DFT results

Crystal	Space group	Case	Theory	Remark	Result	measured
PdPt<sub>3</sub>Ge<sub>2</sub>(010) surface	Pmc2<sub>1</sub>, orthorhombic	t<sub>film</sub> = 15.2 Å	optB88-vdW	doubtful: it includes the strain energy of another functional's geometry	specific surface energy 1.28 J m⁻²	-
α-nickel molybdate	-	-	vdW-DF-cx+U	-	maximum local spin moment 1.799 μ_B	ordered moment = 1.45 μB (for Ni, 1.5 K, neutron powder diffraction)
WRu<sub>5</sub>Si<sub>4</sub>	P4/mmm, tetragonal	palladium-on-ruthenium substitution (8-fold site), 20% Pd doping	PBEsol+DMFT	-	maximum long-time d-shell magnetic moment in the paramagnetic phase 0.055 μ_B; maximum equal-time d-shell moment 1.445 μ_B	-
TiRu<sub>3</sub>Al<sub>2</sub>	P-3m1, trigonal	-	AM05	-	DOS near E<sub>F</sub> (about ±0.2 eV) 0.613 states/eV per atom	-
Fr<sub>2</sub>NbSeBr<sub>5</sub>	I4mm, tetragonal	-	TM	-	m<sub>e</sub>* 1.74 m_e	-
Mn<sub>2</sub>Co<sub>4</sub>Ga<sub>2</sub>C(101) surface	I4/mmm, tetragonal	t<sub>film</sub> = 12.6 Å	GGA-PBEsol	-	magnetization M 0.90 μB per atom	-
WMn<sub>2</sub>Ga(110) surface	Fm-3m, cubic	t<sub>film</sub> = 8.3 Å	DFT-LDA	-	E<sub>vac</sub> − E<sub>F</sub> 5.05 eV	-
AgAu<sub>3</sub>Hg<sub>2</sub>O<sub>8</sub>	P-1, triclinic	-	optB88-vdW	doubtful	hole eff. mass (directional harmonic avg.) 3.746 m_e	-
Zr2V2CuAg3Ga8	Fmm2	-	MACE-MPA-0 (machine-learned potential)	-	ΔH<sub>f</sub> -0.16 eV atom⁻¹	-
NbGa(001) surface	I4<sub>1</sub>/amd, tetragonal	t<sub>film</sub> = 9.8 Å	GGA-PBEsol	-	specific surface energy 2.27 J m⁻²	-
Pd<sub>3</sub>AsSe(100) surface	C2/m, monoclinic	t<sub>film</sub> = 15.3 Å	r2SCAN+rVV10	-	DOS near E<sub>F</sub> (about ±0.2 eV) 0.492 states/eV per atom	-
Sc2Zn2O5	R3m	Pb substituting for Sc (5-fold site), 1 in 8	DFT-LDA	doubtful: it includes the strain energy of another functional's geometry	substitutional energy 8.38 eV	-
Na<sub>3</sub>CoO<sub>2</sub>	P4<sub>2</sub>/mnm, tetragonal	-	HSE	-	unit-cell edge length a 9.363 angstrom; length of lattice vector c 4.624 angstrom	-
Mn<sub>4</sub>RhCo<sub>3</sub>(100) surface	I4/mmm, tetragonal	t<sub>film</sub> = 8.1 Å	AM05	-	magnetization M 2.20 μB per atom	-
Hf2Zr4GaSb2	Amm2	-	PET-MAD-S 1.6 (machine-learned potential)	-	ΔH<sub>f</sub> -0.69 eV atom⁻¹	-
Li2TaBiO6	R3	Zr substituting for Ta, 1 in 7	HSE	-	net spin magnetic moment per cell 1 μ_B	-
Ta<sub>2</sub>NbRu(110) surface	Fm-3m, cubic	t<sub>film</sub> = 6.8 Å	GGA-PBEsol	-	specific surface energy 2.88 J m⁻²	-
ScPt<sub>12</sub>Sn<sub>3</sub>	P4/mmm, tetragonal	neutral tin vacancy defect (site 2 of 2), supercell size: 32 atoms	HSE	-	DOS near E<sub>F</sub> (about ±0.4 eV) 0.477 states/eV per atom	-
CoP<sub>2</sub>O<sub>7</sub>	C2, monoclinic	chlorine-on-oxygen substitution (site 1 of 4), 1-in-21 replacement	r²SCAN	-	unit-cell edge length a 6.745 angstrom; b 7.848 angstrom; length of lattice vector c 4.524 angstrom; average nearest-neighbor distance at the 2-coordinate dopant site 2.162 angstrom; relative variation of the volume per atom 4.215 %	-
Y<sub>3</sub>Pt<sub>2</sub>Ni	P2<sub>1</sub>/m, monoclinic	neutral platinum vacancy defect (next to 2 Ni and 7 Y), 24-atom cell, μ<sub>i</sub> = μ<sub>i</sub>(pure element)	optB88-vdW	doubtful: it includes the strain energy of another functional's geometry	ΔE<sub>f</sub> 3.15 eV	-
Ru4CoAl5	P4/mmm	-	N12	-	cell volume per atom 12.8 Å³ per atom	-
B2 nickel monoaluminide	-	-	r2SCAN+SOC	-	DOS near E<sub>F</sub> (about ±0.4 eV) 0.434 states/eV per atom	-
Sr<sub>3</sub>Hf<sub>3</sub>HO<sub>8</sub>	I4, tetragonal	far configuration	r²SCAN	doubtful: the moment doesn't fit the electron count, so bands are partly filled on this k-mesh	net spin magnetic moment per cell 1.25 μ_B; maximum local spin moment 0.105 μ_B	-
YIr<sub>2</sub>GaSi(100) surface	P4/nmm, tetragonal	t<sub>film</sub> = 6.1 Å	r²SCAN	-	E<sub>vac</sub> − E<sub>F</sub> 4.33 eV	-
NaLiZnTe<sub>2</sub>(11-20) surface	P3m1, trigonal	t<sub>film</sub> = 8.8 Å	HSE	-	calculated smallest direct gap 2.698 eV	-
Sn2TiO4	P42/mbc	Zr substituting for Sn, 1 in 8	MS-B86bl	doubtful: it includes the strain energy of another functional's geometry	substitutional energy -1.96 eV	-
Ti<sub>3</sub>C<sub>2</sub>Si MAX phase	-	niobium-on-silicon substitution, 1-in-8 replacement	r²SCAN	-	DOS near E<sub>F</sub> (about ±0.4 eV) 0.346 states/eV per atom	-
MgY<sub>3</sub>Cu<sub>8</sub>	Cm, monoclinic	silver-on-copper substitution (site 3 of 4), 1-in-24 replacement	HISS	-	DOS near E<sub>F</sub> (about ±0.4 eV) 0.457 states/eV per atom	-
Mo<sub>3</sub>Pt<sub>5</sub>	Cmmm, orthorhombic	-	r²SCAN	-	DOS near E<sub>F</sub> (about ±0.4 eV) 1.001 states/eV per atom	-
LiBi<sub>3</sub>O<sub>4</sub>At<sub>2</sub>	C2, monoclinic	-	HSE	-	calculated max. energy gap near E<sub>F</sub> 1.783 eV; calculated E<sub>LUMO</sub> − E<sub>HOMO</sub> 1.783 eV	-
In<sub>2</sub>SiS<sub>2</sub>Se	P-1, triclinic	ultrathin sheet, 1 ML	HSE	-	electron affinity χ 2.69 eV	-
BaSn<sub>2</sub>Te<sub>3</sub>	Pmc2<sub>1</sub>, orthorhombic	neutral barium vacancy defect, 24-atom cell, μ<sub>i</sub> = μ<sub>i</sub>(pure element)	GGA-PBEsol	-	ΔE<sub>f</sub> 4.23 eV	-